[DFT (r2SCAN)] InCu2Zr2 (P4_2/mnm), (001) slab: surface energy = 1.91 J/m²
[r²SCAN+U] V2Li2Si2O9 (Pbcn) (remark: the magnetic order is undecided): largest atomic moment = 0.82 μB, magnetisation = 0.15 T, lead of parallel spins over the best other order = 0.0 meV per magnetic atom
[r²SCAN+rVV10] CdBiAs (C2/m): formation energy = 0.05 eV per atom
[a hydrogen-like model (on r²SCAN+rVV10's band mass)] CdCuAgSiTe4 (I-4), In-on-Si substitution (InSi) (remark: a hydrogen-like estimate): defect's acceptor level, above the valence-band top = 0.04 eV, defect's deepest level, from the nearer band edge = 0.04 eV
[DFT (r2SCAN)] RuTcV2 (Fm-3m): formation energy = -0.39 eV per atom
[DFT (r2SCAN)] CuBiS (Pnma): density = 7.06 g/cm³, energy above competing phases = 75 meV/atom, cohesive energy = 3.21 eV/atom, states at Fermi level = 0.03 per eV per atom
[a learned potential, on slabs that it relaxed and DFT didn't] Pr2Cu2Sn3 (Cmcm), face: (0 1 1): mean surface energy of the equilibrium shape, from slabs that a learned potential relaxed and DFT didn't = 1.14 J/m², share of the equilibrium shape on its main form of face, from slabs that a learned potential relaxed and DFT didn't = 30 %, flatness of the equilibrium shape, from slabs that a learned potential relaxed and DFT didn't = 1.061, elongation of the equilibrium shape, from slabs that a learned potential relaxed and DFT didn't = 1.12, sphericity of the equilibrium shape, from slabs that a learned potential relaxed and DFT didn't = 0.95, share of the equilibrium shape on {011}, from slabs that a learned potential relaxed and DFT didn't = 8 %
[DFT (r2SCAN)] Co3GaSn2 (P6/mmm), (0001) surface: surface energy = 1.03 J/m²
[DFT (r2SCAN)] Ru2Ba3LiO9 (Cmcm): shear modulus = 45 GPa, Young's modulus = 115 GPa
[hybrid DFT (HSE06)] wulfenite (PbMoO4) (I41/a): formation energy = -1.78 eV per atom [measured: formation enthalpy -1053 kJ/mol (298 K, Kubaschewski's thermochemical tables)]
[DFT (r2SCAN)] OsZr3Ca8O16 (C2/m) (remark: the magnetic order is undecided): largest atomic moment = 0.99 μB, magnetisation = 0.06 T, lead of parallel spins over the best other order = -1 meV per magnetic atom
[r²SCAN+U] V4TlO10 (C2/m): density = 4.62 g/cm³, energy above competing phases = 6 meV/atom